When Hf$_{5}$NbC$_{6}$ (C2/m) (biaxially strained by +2% in the (001) plane) is calculated with GGA-PBEsol, the density of states within about 0.4 eV of the Fermi level is 0.195 states/eV per atom.

We ran r²SCAN on Pb$_{3}$ZrRu$_{2}$O$_{9}$ (Cmmm) and found that its magnetic moment is 0.27 μB per atom.

When ReMoS$_{2}$Te$_{2}$ (P3m1) is calculated with PBE+D3(BJ), the bulk modulus is 58 GPa.

When L10 NiFe is calculated with GGA-PBE, the density of states within about 0.2 eV of the Fermi level is 0.614 states/eV per atom, the mean Fermi velocity is 4.616 10⁵ m/s, the spin polarisation near the Fermi level is -28.86 % and the largest spin moment on one atom is 2.567 μB. As measured, Fe0.5Ni0.5 (alloy, Fm-3m) has an ordered moment of 2.54 μB (single crystal, for Fe, 300 K, disordered, neutron scattering).

When tetradymite-type Sb$_{2}$SeTe$_{2}$ ([11$\bar{2}$0] axis strained uniaxially by +3%) is calculated with r²SCAN+D4, the volume is 31.4 Å³ per atom. As measured, unstrained Sb2SeTe2 (R-3m) has a volume of 30.32 Å³/atom (302 K, diffraction).

When ordered Ge$_{0.125}$Sn$_{0.875}$ (P$\bar{4}$3m) ([110] axis strained uniaxially by +1.6%) is calculated with GFN1-xTB (tight binding), the energy relative to the unstrained cell is 1.528 meV/atom and the uniaxial stress, positive in tension is 0.872 GPa.

When PtPd$_{2}$CoSi$_{4}$ (Pm) is calculated with GGA-PBE, the density of states within about 0.2 eV of the Fermi level is 0.244 states/eV per atom.

When Ag$_{3}$Fe$_{3}$MnO$_{8}$ (R$\bar{3}$m) is calculated with r²SCAN, the largest spin moment on one atom is 4.110 μB.

We ran WC on a 2D sheet of nickel monoxide (NiO) (in-plane uniaxial ε = +2.4%, ⊥ shortest lattice translation) and found that its density of states within about 0.2 eV of the Fermi level is 0.688 states/eV per atom, its spin polarisation near the Fermi level is -39.69 % and its largest spin moment on one atom is 0.868 μB.

We ran GGA-PBEsol on CoNi$_{3}$Si$_{8}$ (Pmmm) (+1.5% biaxial (001) strain at constant perpendicular cell length) and found that its energy relative to the unstrained cell is 6.733 meV/atom and its mean in-plane stress, positive in tension is 5.521 GPa.

We ran GGA-PBEsol on trirutile iron tellurate (nonmagnetic calculation) and found that its density of states within about 0.4 eV of the Fermi level is 0.692 states/eV per atom.

We ran LAK on GaB$_{2}$N$_{2}$P (P3m1) (remark: doubtful: it includes the strain energy of another functional's geometry) and found that its formation energy is -0.34 eV per atom.

When a 2D sheet of indium monoselenide (InSe) (in-plane uniaxial ε = +2.4%, ⊥ shortest lattice translation) is calculated with r²SCAN, the electron affinity is 4.51 eV.

When ordered HgS$_{0.5}$Te$_{0.5}$ (P3m1) is calculated with Stillinger-Weber (force field), the volume is 29.0 Å³ per atom.

When ordered Ge$_{0.2}$Si$_{0.8}$ (Cm) (biaxially strained by +1% in the (100) plane) is calculated with PBE0@PBE, the calculated band gap is 1.61 eV. Measurements on Ge0.2Si0.8 (alloy, amorphous) find an optical gap of 1.62 eV (film, hydrogenated (a-Si1-xGex:H), glow discharge).

We ran GGA-PBEsol on ordered PtNiGe$_{0.5}$Si$_{1.5}$ (Pm) ([100] axis strained uniaxially by +2%) and found that its longest distance from Pt to its first shell of neighbours is 2.880 Å and its mean transverse strain is -0.709 %.

We ran r²SCAN on RuCo$_{2}$PdSi$_{8}$ (Pmmm) (under 4 GPa pressure) and found that its volume is 13.5 Å³ per atom.

When ordered WHfSe$_{3.5}$Te$_{0.5}$ (P3m1) is calculated with PBE+D3(BJ), the density of states within about 0.4 eV of the Fermi level is 0.264 states/eV per atom.

We ran GGA-PBEsol on HfVTi$_{2}$O$_{8}$ (Cmm2) and found that its magnetic moment is 0.08 μB per atom.

We ran PBE+U on Mn$_{3}$Ta$_{4}$O$_{13}$ (Cm) and found that its formation energy is -2.85 eV per atom.

We ran GGA-PBE on hcp metallic rhodium ([11$\bar{2}$0] axis strained uniaxially by +1.6%) and found that its density of states within about 0.2 eV of the Fermi level is 1.765 states/eV per atom, its energy relative to the unstrained cell is 3.303 meV/atom and its uniaxial stress, positive in tension is 4.864 GPa.

We ran GGA-PBEsol on a 2D sheet of HfSnS$_{2}$Se$_{2}$ (in the HfTiS$_{2}$Se$_{2}$ lattice) (remark: doubtful) and found that its work function is 5.35 eV.

We ran mBJ on ZnNi$_{3}$O$_{4}$ (R$\bar{3}$m) (biaxially strained by +1% in the (0001) plane) and found that its magnetic moment is 0.00 μB per atom.

We ran PET-OMAD-S (machine-learned potential) on MgNb$_{3}$ (Pm$\bar{3}$n) and found that its shear modulus (Hill average) is 21.79 GPa, its Young's modulus (Hill average) is 61.86 GPa, its elastic constant C11 is 193.8 GPa, its elastic constant C12 is 95.77 GPa and its elastic constant C44 is 11.76 GPa.

We ran MACE-MPA-0+D3(BJ) (machine-learned potential) on diphosphorus trioxide (P$_{2}$O$_{3}$) (Fd$\bar{3}$m) and found that its formation energy is -1.68 eV per atom. As measured, P4O6 (monoclinic, P21/m) has a formation enthalpy of -1640 kJ/mol, or -1.7 eV/atom (298 K).

We ran r²SCAN+D3(BJ) on ordered Sn$_{0.5}$Si$_{0.5}$O$_{2}$ (Cmmm) and found that its static dielectric constant is 12.3.

We ran HSE06 on a 2D sheet of GST124 (GeSb$_{2}$Te$_{4}$) (remark: doubtful) and found that its electron affinity is 4.63 eV.

When pyrochlore Y$_{2}$Mn$_{2}$O$_{7}$ (ferromagnetic (001) planes stacked antiferromagnetically) is calculated with LDA+U, the calculated band gap is 1.45 eV.

We ran r²SCAN+rVV10 on ordered Sn$_{1.5}$Si$_{0.5}$C (P3m1) (biaxially strained by -2.4% in the (0001) plane) and found that its volume is 17.8 Å³ per atom.

When Mg2ZrSnO6 (P4/mmm) is calculated with LDA (VWN), the electron effective mass is 0.24 electron masses.

When WMo$_{2}$VSe$_{8}$ (P$\bar{6}$m2) is calculated with PBE+D3(BJ), the volume is 19.6 Å³ per atom.

When Mn$_{3}$Ru$_{3}$AsP$_{2}$ (P$\bar{6}$2m) is calculated with GGA-PBE, the density is 8.023 g/cm³, the mean distance to the nearest neighbour is 2.436 Å, the lattice constant a is 6.282 Å, the lattice constant c is 3.663 Å and the mean distance from the Ru site to its 12 nearest neighbours is 2.716 Å.